DFT results

Within SCAN, K4ThO4 [C2/m] is found to have a calculated band gap of 1.6 eV.
hexagonal Nb4Zn3 [P6/mmm] was studied in LDA, where its lowest zone-center optical phonon frequency (negative if imaginary) equals 136.5 cm⁻¹.
Within SOGGA, Co2Cu2NiAl5 [P-1] (remark: doubtful: it includes the strain energy of another functional's geometry) is found to have an E_f of -0.5 eV atom⁻¹.
HfCdGa2 [P4/mmm] (on the lattice of HfZnGa2) was studied in MACE-MPA-0 (machine-learned potential), where its compression modulus equals 193 GPa.
Within r2SCAN-L, trigonal TaMo2S2Se4 [P3m1] is found to have a mean density of states in a window of roughly ±0.2 eV centred on EF of 0.305 states/eV per atom.
Within r²SCAN, rhombohedral RaPbCl6 [R-3] (at the lattice parameters of RaSnCl6) (remark: doubtful) is found to have a hole effective mass (harmonic mean over directions) of 2.055 m₀.
Within rev-vdW-DF2, tetragonal Mg2Cd5ZnO8 [P4mm] is found to have an atomic volume of 14 A^3/atom.
Within r²SCAN, tetragonal La2TiN2Se2 [I4/mmm] is found to have an E_f of -2.1 eV atom⁻¹.
monoclinic FeCoPd4Cu10 [C2/m] was studied in PBEsol, where its atomic volume equals 12 A^3/atom.
Within r²SCAN, tetragonal HfAl8 [I4/mmm] is found to have an atomic volume of 17 A^3/atom.
CuV2O6 [P-1] (-2.4% biaxial strain in the (001) plane) was studied in HSE06, where its a equals 3.510 Å, its b equals 4.935 Å, its lattice parameter c equals 6.897 Å, its theoretical density equals 3.800 g/cm³, its average nearest-neighbour interatomic distance equals 1.713 Å and its minimum distance from V to its nearest neighbors equals 1.626 Å. Measurements on CuV2O6 (triclinic, P-1) find a = 9.168, b = 3.543, c = 6.478 Å (crystal structure determination, on the paper's own axes).
Within r2SCAN+rVV10, cubic TlYbF3 [Pm-3m] (remark: 4f levels left out) is found to have a hole effective mass (harmonic mean over directions) of 1.116 m₀.